DFT results

rhombohedral Rb2InBiI6 (space group R3), at 3 GPa
functional: DFT-PBEsol
remark: without LO-TO splitting
highest-frequency Γ mode without LO–TO splitting: 133 cm^-1

cubic ZrNbAl4 (space group F-43m)
functional: MACE-MPA-0 (machine-learned potential)
lowest ω_opt(Γ) (< 0 if imaginary): 103.2 cm^-1

hexagonal SiGe (space group P6_3mc), biaxial ε∥ = +1%, (10-10) plane
functional: DFT-PBEsol
cell volume per atom: 21.5 A^3/atom

tetragonal Nb2Mo2VCr3C4 (space group I4mm)
functional: TPSS
density of states N(E) averaged over approximately EF ± 0.4 eV: 0.637 states/eV per atom

monoclinic Pd3PtSn4 (space group Pm)
functional: DFT-PBEsol
density of states N(E) averaged over approximately EF ± 0.4 eV: 0.267 states/eV per atom
Γ-point frequency of the computational cell's topmost phonon branch: 191.4 cm^-1
alloy formation enthalpy from the Pnma parent compounds PdSn and PtSn: -7.195 meV atom⁻¹

GaCl2I (space group C2/m), at 6 GPa
functional: r²SCAN+rVV10
calculated lowest direct band-gap energy E_dir: 3.396 eV

rhombohedral VGaF6 (space group R-3), keeping the NiGaF6 lattice
functional: WC
magnetic moment: 0.25 μB/atom

cubic cesium hexafluorocobaltate(IV) (Cs2CoF6) (space group Fm-3m)
functional: WC
density of states N(E) averaged over approximately EF ± 0.4 eV: 0.484 states/eV per atom
spin polarization near the Fermi level: -92.55 %
maximum site-projected spin moment: 0.812 μ_B

orthorhombic palladium tetrafluoride (PdF4) (space group Fdd2)
functional: r²SCAN+D3(BJ)-ATM
remark: without LO-TO splitting
highest-frequency Γ mode without LO–TO splitting: 669 cm^-1

Li2PbGeS4 (space group I-42m), +2.4% uniaxial strain along [001]
functional: DFT-r2SCAN
unit-cell edge length a: 6.477 Å
c lattice constant: 8.060 Å
crystallographic density Dx: 4.144 g/cc
nearest-neighbor distance averaged over all atoms: 2.380 Å
minimum first-shell distance around Pb: 3.048 Å
d_max from Pb to its first coordination shell: 3.296 Å
observed: unstrained Li2PbGeS4 (tetragonal, I-42m): a = 6.522, c = 7.76 Å (173 K), density 4.244 g/cm³ (173 K, calculated from X-ray cell)

Co2Ni3Ag (space group P4/mmm), -1.5% biaxial strain in the (001) plane
functional: DFT-PBEsol
density of states N(E) averaged over approximately EF ± 0.2 eV: 0.972 states/eV per atom
spin polarization near the Fermi level: -69.02 %
maximum site-projected spin moment: 1.719 μ_B
elastic strain energy: 3.741 meV atom⁻¹
average in-plane normal stress (+ tensile, − compressive): -3.836 GPa

trigonal AgLi2LaP2 (space group P-3m1), [0001] axis strained uniaxially by +1.5%
functional: DFT-HSE06
cell volume per atom: 18.3 A^3/atom

Y3Pd2Al (space group P4/mmm)
functional: rVV10
density of states N(E) averaged over approximately EF ± 0.2 eV: 0.618 states/eV per atom

rhombohedral Sc2In2AlN5 (space group R3m)
functional: DFT-HSE06
calculated Eg: 2.97 eV

Ti2TaNbN4 (space group I4/mmm)
functional: mBEEF
calculated Eg: 0.00 eV

tetragonal W2RuIr (space group I4/mmm)
functional: DFT-r2SCAN
basal-plane resistivity scaling figure of merit (ρ0λ): 5.121 10⁻¹⁶ Ω m²
ρ0 × λ (∥ c): 8.845 10⁻¹⁶ Ω m²

Pt4SeS3 (space group I-42m)
functional: HISS
average electron effective mass: 0.32 mₑ

tetragonal ScTi2Al4 (space group I4/mmm)
functional: DFT-HSE06
calculated Eg: 0.00 eV

trigonal Hf3C2F (space group P-3m1), keeping the Hf3C2N lattice
functional: r²SCAN+D3(BJ)-ATM
calculated Eg: 0.00 eV

monoclinic In2B2N2SbAs (space group Cm)
functional: r²SCAN+SOC
ΔEf: -0.02 eV/atom

tetragonal Be2SeTe (space group I-42d)
functional: DFT-PBEsol
static refractive index n(0) averaged over directions: 2.638
birefringence (ne − no): 0.004

NaSbW2O8 (space group I-4)
functional: DFT-r2SCAN
ΔEf: -2.08 eV/atom

tetragonal TaRhPt2 (space group P4/mmm)
functional: MS-PBEl
remark: doubtful: it includes the strain energy of another functional's geometry
ΔEf: -0.73 eV/atom

cubic Au7Si (space group Fm-3m)
functional: DFT-PBEsol
remark: without LO-TO splitting
highest-frequency Γ mode without LO–TO splitting: 161 cm^-1

MoRu3 (space group I4/mmm)
functional: DFT-r2SCAN
bulk resistivity at room temperature: 14.4 uOhm cm

rhombohedral MgZnS2 (space group R3m)
functional: WC
calculated Eg: 2.33 eV

trigonal barium zincate (BaZnO2) (space group P3_121), [1-100] axis strained uniaxially by -1%
functional: Hartree-Fock
cell volume per atom: 17.6 A^3/atom
observed: unstrained BaZnO2 (P3121): volume 17.00 Å³/atom (diffraction)

CaHfPt2Sn (space group I-4m2)
functional: rev-vdW-DF2
cell volume per atom: 22.3 A^3/atom

tetragonal LaRhGa6 (space group P4/mmm)
functional: DFT-HSE06
cell volume per atom: 18.8 A^3/atom

CdCuTeF (space group P4/nmm)
functional: SCAN+rVV10
ΔEf: -0.92 eV/atom

Ti3N (space group R-3c)
functional: DFT-HSE06
second-order elastic constant C33: 326.2 GPa
second-order elastic constant C44: 95.41 GPa
VRH Poisson's ratio: 0.269
longitudinal wave velocity of the polycrystalline aggregate: 7.976 km/s
vt (polycrystal): 4.484 km/s
ΘD (elastic): 622.9 K

stannite copper zinc tin sulfide, [100] axis strained uniaxially by +2.25%
functional: DFT-r2SCAN
remark: without LO-TO splitting
highest-frequency Γ mode without LO–TO splitting: 346 cm^-1
observed: unstrained Cu2ZnSnS4 (I-4): highest zone-centre phonon 352 cm⁻¹ (single crystal, polarised Raman scattering)